{"formula": "CaScAu4", "case": "(110)-oriented slab, about 10 Å thick, with Pd for the outermost Au", "xc": "hybrid DFT (HSE06)", "calculated band gap [eV]": 0.0}
{"formula": "Mg2In3 (0001)", "sg": "R-3m", "case": "12.2 Å film", "xc": "hybrid DFT (HSE06)", "calculated band gap [eV]": 0.0}
{"formula": "MgNi6Ge6", "sg": "P6/mmm", "xc": "DFT-LDA", "calculated band gap [eV]": 0.0}
{"formula": "Ta (elemental tantalum)", "sg": "Im-3m", "case": "(311)-oriented surface, 3.5 Å film", "xc": "HSE12s", "calculated band gap [eV]": 0.0, "measured": "bulk Ta (Im-3m): band gap = 0 eV (a metal, no gap)"}